Calculated properties

Compound; Symmetry; Case; Functional; Remark; E_f [eV per atom]; lab value
dicobalt boride; I4/mcm, tetragonal; using the r²SCAN-relaxed structure; RPA; from ferromagnetic hcp Co; -0.13; -
TbMnO3; Pnma; -; PBE; -; -2.63; -
A15 triniobium germanide; Pm-3n, cubic; -; r²SCAN+D4; -; -0.34; -
rock-salt MnO; Fm-3m; -; LAK; -; -1.97; formation enthalpy = -385.2 kJ/mol (powder, tabulated thermochemical value)
C15 ZrMo2; -; -; rVV10; -; -0.12; formation enthalpy = -17.4 kJ/mol (powder, high-temperature direct synthesis calorimetry)
cubic nickel(II) chromite; -; -; rev-vdW-DF2; -; -1.73; formation enthalpy = -1375.7 kJ/mol, or -2.0369 eV/atom (cubic, 298 K)
Ba3Er2P4S16; Pbcn, orthorhombic; -; PBE; -; -1.18; -
auric chloride; P21/c, monoclinic; -; r2SCAN; -; -0.42; formation enthalpy = -117 kJ/mol (298 K)
Zr5Sn3; P63/mcm, hexagonal; -; PBE; -; -0.57; formation enthalpy = -0.7379 eV/atom (direct synthesis calorimetry)
calcite-type iron(III) borate; -; -; revPBE; -; -1.65; -
BaPd(IO3)4; P1, triclinic; -; r²SCAN+rVV10; -; -0.78; -
CaGa2O4; Pna21; -; LDA; -; -2.54; -
zinc-blende aluminium arsenide; F-43m, cubic; -; HSEsol; -; -0.61; formation enthalpy = -116.32 kJ/mol (298.15 K)
C14 GdRu2; -; -; HSE06; -; -0.26; formation enthalpy = -65.1 kJ/mol, or -0.2249 eV/atom (powder, direct synthesis calorimetry)
dirubidium carbonate; P21/c, monoclinic; -; PBE; -; -1.74; formation enthalpy = -1136 kJ/mol (298 K)
B1 ytterbium(II) telluride; -; -; revTPSS; -; -1.61; -